## orthorhombic zinc orthostannate (space group Cmmm, No. 65)
DFT-HSE06 results
unit-cell edge length a: 5.726 angstrom
cell parameter along the b axis: 8.942 angstrom
unit cell dimension c: 3.226 angstrom
ρ: 6.302 g/cm³
average nearest-neighbor distance: 1.965 angstrom
minimum interatomic distance: 1.910 angstrom
lab value: Zn2SnO4 (spinel, Fd-3m): density 6.393 g/cm³ (X-ray density)

## MgCu2F8 (space group I422), Au substituting for Cu, 1 in 8
DFT-HSE06 results
unit-cell edge length a: 5.272 angstrom
unit cell dimension c: 9.595 angstrom
average of the 4 shortest interatomic distances from the doping site: 1.924 angstrom
volume change per atom: 2.451 %

## trigonal HfZr2SnSe8 (space group P-3m1, No. 164), vanadium atom occupying a tin lattice site, on 1 of 4 sublattice sites
r2SCAN+D3(BJ) results
unit-cell edge length a: 3.779 angstrom
unit cell dimension c: 24.51 angstrom
average of the 6 shortest interatomic distances from the doping site: 2.560 angstrom
volume change per atom: -1.581 %

## monoclinic Ti3Sn6S6P2Se10 (space group Cm, No. 8), long dopant–dopant distance
rVV10 results
unit-cell edge length a: 13.64 angstrom
cell parameter along the b axis: 11.30 angstrom
unit cell dimension c: 8.854 angstrom
shortest P–P distance: 5.710 angstrom

## M'-type yttrium tantalate
DFT-HSE06 results
unit-cell edge length a: 5.111 angstrom
cell parameter along the b axis: 5.475 angstrom
unit cell dimension c: 5.291 angstrom
β angle of the conventional unit cell: 96.51 °
lab value: a = 5.109, c = 5.296 Å (powder, synchrotron X-ray diffraction, on the paper's own axes)

## cubic RhZnSn (space group F-43m, No. 216)
DFT-r2SCAN results
unit-cell edge length a: 6.077 angstrom
ρ: 8.496 g/cm³
average nearest-neighbor distance: 2.631 angstrom
minimum interatomic distance: 2.631 angstrom

## trigonal ordered InP0.5Sb0.5 (space group P3m1, No. 156), sulfur atom occupying a phosphorus lattice site (S_P), on 1 of 9 sublattice sites
DFT-r2SCAN results
unit-cell edge length a: 4.425 angstrom
unit cell dimension c: 7.218 angstrom
average of the 4 shortest interatomic distances from the doping site: 2.717 angstrom
volume change per atom: 0.983 %

## cubic Sc6Al2CO (space group Fm-3m, No. 225), gallium atom occupying an aluminum lattice site (Ga_Al), on 1 of 8 sublattice sites
DFT-r2SCAN results
unit-cell edge length a: 8.860 angstrom
average of the 12 shortest interatomic distances from the doping site: 3.127 angstrom
volume change per atom: -0.285 %